First-principles data

Gd2RhAg (P4/mmm), (212) surface by r2SCAN meta-GGA (remark: perhaps lowered by a distortion) → specific surface energy 1.03 J m-2
CdZnTe2 (P-4m2) by HSE06 hybrid DFT → theoretical direct gap E_g^dir 1.82 eV
CeMg16Si7O32 (P-43m) by r2SCAN0 → formation energy per atom -3.08 eV/atom
Mg2NiMnO4 (P4/mmm) by r2SCAN+U → theoretical density 4.84 g/cc, E_hull (compound itself excluded from the hull) 39 meV per atom
Zn7Ni8Mn(CN)32 (P-42m) by r2SCAN meta-GGA → theoretical density 2.11 g/cc, E_hull (compound itself excluded from the hull) 242 meV per atom, energy of cohesion 5.43 eV/atom
Sc2Ti2C3 (C2/m) by r2SCAN meta-GGA → bulk modulus B_0 146 GPa
Heusler Co2VAl by r2SCAN meta-GGA → formation energy per atom -0.44 eV/atom
RbKCu2Te2 (Cm) by r2SCAN meta-GGA → magnetic moment 0.00 μ_B/atom
(010)-oriented TlAgThS3 surface (Cmcm) by r2SCAN meta-GGA → semilocal ionisation potential IP = E_vac − E_V 5.24 eV, EA (semi-local DFT) 2.87 eV
InTaF6 (P2/c) by r2SCAN meta-GGA → theoretical density 5.01 g/cc, E_hull (compound itself excluded from the hull) -66 meV per atom, energy of cohesion 5.09 eV/atom
Mn2SiO4 (Pnma) by r2SCAN+U → theoretical density 4.12 g/cc, E_hull (compound itself excluded from the hull) -30 meV per atom [lab value: density 4.11 g/cm³ (orthorhombic, 298 K)]
LiAl7O2N6 (P2/m) by DFT (PBEsol) → bulk modulus B_0 162 GPa
NiTi(PO4)2 (C2/m) by r2SCAN meta-GGA → formation energy per atom -2.43 eV/atom
Y3BiS6 (P21/m) by HSE06 hybrid DFT → formation energy per atom -1.82 eV/atom
LuAcSe3 (Pnma) by r2SCAN+rVV10 → formation energy per atom -2.27 eV/atom
ZrSi (I41/amd) by r2SCAN meta-GGA → atomic volume 17.6 Å³/atom [lab value: ZrSi (Cmcm): volume 17.49 Å³/atom (diffraction)]